Simulation summary

At the DFT-r2SCAN level, monoclinic CuAgSbO3 (space group Pc, no. 7) (5 GPa) shows a volume of 12.6 Å³ per atom.
At the DFT-PBEsol level, monoclinic Ga6AlN2P5 (space group Cm, no. 8) shows a volume of 17.2 Å³ per atom.
According to MACE-MPA-0+D3(BJ) (machine-learned potential), monoclinic ordered BaPdSe0.5S1.5 (space group Pm, no. 6) has a volume of 25.4 Å³ per atom.
According to PET-OMat-S (machine-learned potential), Ba3Fe2CuO8 (space group Pmmm) has a volume of 14.0 Å³ per atom.
At the PET-OMat-S (machine-learned potential) level, rhombohedral Zr2W3Cr (space group R-3m, no. 166) shows a volume of 17.8 Å³ per atom.
According to DFT (LDA), In3As2Sb (space group Immm) (+2% biaxial strain in the (001) plane) has a volume of 24.0 Å³ per atom.
Experiment gives Cu2NiSn (Fm-3m) a volume of 13.26 Å³/atom (diffraction). At the vdW-DF-C09 level, tetragonal Cu2NiSn (space group P4/nmm, no. 129) (remark: doubtful: it relaxed to a cell whose proportions differ from the given one's by over 8%) shows a volume of 13.6 Å³ per atom.
At the DFT-PBEsol level, monoclinic SrN6 (space group P2_1/m, no. 11) shows a volume of 14.0 Å³ per atom.
According to OFR2, cubic ordered Ba0.5Ca0.5Sc2O4 (space group F-43m, no. 216) has a volume of 14.1 Å³ per atom.
At the DFT-PBEsol level, monoclinic TaMoCr2C2 (space group Pm, no. 6) shows a volume of 11.3 Å³ per atom.
At the DFT-PBEsol level, Au8Mg3 (space group C2/m) shows a volume of 16.9 Å³ per atom.
Experiment gives unstrained Cu2ZnSiS4 (Pmn21) a volume of 18.26 Å³/atom (296 K, diffraction). According to DFT-HSE06, wurtzite-kesterite copper zinc silicon sulfide (-0.5% [100] uniaxial strain) has a volume of 18.3 Å³ per atom.
According to DFT-r2SCAN, monoclinic Ge5Te7 (space group C2/m, no. 12) has a volume of 28.2 Å³ per atom.
At the SevenNet-l3i5 (machine-learned potential) level, tetragonal Lu2SnO (space group P4/nmm, no. 129) (+3% [110] uniaxial strain) shows a volume of 20.7 Å³ per atom.
At the SevenNet-l3i5 (machine-learned potential) level, tetragonal Na2TiFCl4 (space group P4/mmm, no. 123) shows a volume of 23.5 Å³ per atom.
At the DFT-PBEsol level, monoclinic ordered In0.5Ga0.5AlO3 (space group Cm, no. 8) shows a volume of 10.4 Å³ per atom.
According to AM05, cubic WMnFeZn (space group F-43m, no. 216) has a volume of 12.1 Å³ per atom.
At the DFT-PBEsol level, PdCo3GeSi3 (space group R3) (at 5 GPa) shows a volume of 11.5 Å³ per atom.
According to DFT-r2SCAN, orthorhombic BeHg2SSe2 (space group Cmc2_1, no. 36) has a volume of 23.4 Å³ per atom.
At the DFT-PBEsol level, Ta4C3P (space group R-3m) shows a volume of 12.1 Å³ per atom.
According to DFT (LDA), orthorhombic Ti2Co2Al (space group Immm, no. 71) has a volume of 13.0 Å³ per atom.
According to DFT-PBEsol, rhombohedral ordered PbSe0.6Te0.4 (space group R-3m, no. 166) has a volume of 30.3 Å³ per atom.
At the PET-MAD-S 1.6 (machine-learned potential) level, BaCaF2 (space group R-3m) shows a volume of 26.6 Å³ per atom.
According to PET-OMAD-S (machine-learned potential), monoclinic ordered AlP0.4As0.2Sb0.4 (space group Cc, no. 9) has a volume of 24.0 Å³ per atom.
According to MACE-MPA-0 (machine-learned potential), L21-TiNi2Al ((001) biaxial strain, ε = +0.8%) has a volume of 12.8 Å³ per atom.
According to DFT-HSE06, orthorhombic ordered In0.875Al0.125Sb (space group Amm2, no. 38) (-3% [010] uniaxial strain) has a volume of 33.8 Å³ per atom.
According to DFT-r2SCAN, Ir7Pt (space group Fmm2) (+1.5% uniaxial strain along [001]) has a volume of 14.6 Å³ per atom.
According to GAM, tetragonal CrFe2ZnN (space group P4/mmm, no. 123) (remark: doubtful) has a volume of 12.0 Å³ per atom.
At the DFT-r2SCAN level, orthorhombic NbV2Si (space group Ama2, no. 40) shows a volume of 14.1 Å³ per atom.
Measurements on AgAlSe2 (I-42d) find a volume of 23.83 Å³/atom (diffraction). According to mBEEF, chalcopyrite silver aluminum selenide has a volume of 24.8 Å³ per atom.
According to DFT-r2SCAN, monoclinic NbCo3NiAg (space group Cm, no. 8) (Cm ordering, 33% unlike pairs) (remark: doubtful) has a volume of 12.7 Å³ per atom.
At the PET-MAD-S 1.6 (machine-learned potential) level, hexagonal YZn2Al (space group P6_3/mmc, no. 194) shows a volume of 19.1 Å³ per atom.